First-principles data

Formula & Space group & Case & Functional & Volume [Å³ per atom] & lab value \\
\hline
tungsten(VI) oxide & R3c & - & optB86b-vdW & 13.2 & WO3 (P21/c): volume = 13.22 Å³/atom (diffraction) \\
silver tellurate & Cmmm & - & r²SCAN & 16.0 & - \\
TaMnFe₄ & F4̄3m & - & r²SCAN & 13.0 & - \\
Hg₉O₈Cl₂ & P1̄ & - & r²SCAN+rVV10 & 17.7 & - \\
Cu₃Co₂O₈ & R3m & - & r²SCAN & 10.2 & - \\
KAgLu2Se4 & Imma & - & r²SCAN & 25.4 & - \\
Nb₄NiSi & P4/nbm & spin-unpolarized & r²SCAN & 15.9 & - \\
europium(II) sulfate & Cmcm & - & r²SCAN & 14.5 & - \\
ordered In₀.₈Ga₀.₂P & C2 & - & r²SCAN & 24.6 & - \\
BiFeO3 & Pcca & - & r²SCAN & 14.3 & BiFeO3 (R3c): volume = 12.36 Å³/atom (296 K, diffraction) \\
BaPt(BO₃)₂ & R3̄ & spin-unpolarized & r²SCAN+U & 12.5 & - \\
AgMgF5 & P-1 & - & r²SCAN & 13.3 & - \\
TaNi₄Be₂ & P4₂/mnm & - & r²SCAN & 10.6 & - \\
RbAg₂PO₄ & I4̄2m & - & HSE & 15.3 & - \\
CaAg₂F₈ & I422 & - & r²SCAN & 14.5 & - \\
Sc₅S₆ & C2/m & - & r²SCAN+rVV10 & 18.8 & - \\
NbTc₂Ga & Fm3̄m & - & r²SCAN & 15.1 & - \\
NaAl₄As₃Te₂ & I4̄m2 & - & HSEsol & 26.5 & - \\
Tb₃Ni₂Sb₂As & R3m & - & r²SCAN & 22.0 & - \\
Li7Sn & R-3m & - & GGA-PBE & 18.6 & - \\
Sc2Co6Zn11 & Cm & - & GGA-PBEsol & 13.4 & - \\
KLaNbMoO₆ & P2₁ & - & r²SCAN & 12.9 & - \\
Tl2RaBaO5 & Cc & - & r²SCAN & 18.8 & - \\
Sr₂SiS₄ & I4̄2d & - & GGA-PBE & 29.8 & - \\